ordered Ge0.5Si0.5O2(010) surface in Cmmm, 15.3 Å film; PBEsol+D3(BJ); computed bandgap: 2.2 eV
zinc-blende SiGe in F-43m, (110) surface, 7.8 Å film, hydrogen-capped; PBE0@PBE; computed bandgap: 2.5 eV [experiment: Si0.5Ge0.5 (alloy, amorphous): optical gap = 1.45 eV (film, hydrogenated a-Si,Ge:H, about 50 at.% Ge, glow discharge, Tauc plot)]
rutile MgF2(001) surface, 10.8 Å film; PBE0@PBE; computed bandgap: 8.9 eV [experiment: bulk MgF2 (P42/mnm): band gap = 12.4 eV (reflectance)]
Zr3Te2S in R32, (10-10) surface, 7.4 Å film; PBE; computed bandgap: 0.0 eV
Mg2AsI(11-20) surface in R3m, 6.6 Å film; HSE06@PBE; computed bandgap: 2.1 eV
RhAsI in P3m1, two-dimensional structure, 1 layer; PBE; computed bandgap: 0.0 eV
NaInSeTe in C2/m; HSE06@PBE; computed bandgap: 1.9 eV
ordered NiGe0.5Si0.5(110) surface in Pmm2, 6.9 Å film; PW91; computed bandgap: 0.0 eV
NaCl-type NaI(110) surface, 11.3 Å film; HSEsol; computed bandgap: 4.1 eV [experiment: bulk NaI (Fm-3m): band gap = 5.8 eV]
wurtzite BP(10-10) surface, 11.1 Å film; PBE; computed bandgap: 0.6 eV [experiment: bulk BP (zincblende, F-43m): band gap = 2.1 eV (300 K)]
TlGaPAs(11-20) surface in R3m, 8.3 Å film; LDA; computed bandgap: 0.8 eV
Ag4AuCuSn6 in R-3; LAK; computed bandgap: 0.0 eV
phi-AgIn2(101) surface in I4/mcm, 8.9 Å film; PW91; computed bandgap: 0.0 eV [experiment: bulk AgIn2 (C16, I4/mcm): band gap = 0 eV (a metal, no gap)]
ordered GaP0.5As0.5(11-20) surface in P3m1, 5.9 Å film; PBE0@PBE; computed bandgap: 2.2 eV [experiment: bulk GaP0.5As0.5 (alloy, F-43m): band gap = 2.05 eV]
ordered Cs0.25Rb0.75(110) surface in Fm-3m, 16.0 Å film; PBEsol; computed bandgap: 0.0 eV
CaZn2Sb2 in P-3m1; PBE; computed bandgap: 0.0 eV [experiment: band gap = 0.26 eV (polycrystal, thermal gap from the Seebeck maximum)]
ordered PbSe0.125S0.375Te0.5 in I4/mmm; LDA (remark: doubtful: the gap is so narrow that the bands may be crossed or inverted); computed bandgap: 0.1 eV
CaI2(001) surface in Pnnm, 11.4 Å film; HSE06@PBE; computed bandgap: 4.7 eV [experiment: bulk CaI2 (P-3m1): band gap = 6.0 eV]
ordered In0.8Ga0.2As in Cm; HSE06; computed bandgap: 0.3 eV [experiment: In0.8Ga0.2As (alloy, zinc blende, F-43m): band gap = 0.56 eV (film, 77 K, photoluminescence)]
ordered WSe0.25S1.75 in R3m, two-dimensional structure, 2 layers; rev-vdW-DF2; computed bandgap: 1.3 eV
Fe2SbAsS2 in P-1, (001) surface, 10.8 Å film; revPBE (remark: doubtful); computed bandgap: 0.0 eV
cubic CaF2(111) surface, 6.2 Å film; PBEsol; computed bandgap: 6.7 eV [experiment: bulk CaF2 (Fm-3m): band gap = 12.6 eV]
GaS in R3m, two-dimensional structure, 2 layers; PBE+D3(BJ); computed bandgap: 2.1 eV [experiment: GaS (3-layer polytype, R3m): band gap = 2.53 eV (nanostructure, optical)]
GaAsP2Se6 in R3; HSE06@PBE; computed bandgap: 1.1 eV
CsRbSn4Cl5Br5 in P1; HSE06@PBE; computed bandgap: 3.8 eV
In2Te2S(010) surface in Cm, 8.5 Å film; PBE; computed bandgap: 1.3 eV
NbMo(110) surface in I41/amd, 4.5 Å film; optB88-vdW; computed bandgap: 0.0 eV
SrCaTi2O6 in Fm-3m; HSE06; computed bandgap: 3.4 eV
norsethite BaMgC2O6 in R-3m; HSE06@PBE; computed bandgap: 6.1 eV
ordered In0.5Ga0.25Al0.25N(11-20) surface in P3m1, 8.4 Å film; HSE06@PBE; computed bandgap: 1.6 eV
TaVO5 in Pmn21; PBE; computed bandgap: 1.7 eV
BiSbTe3 in C2/m, two-dimensional structure, 2 layers; PBE0@PBE; computed bandgap: 1.2 eV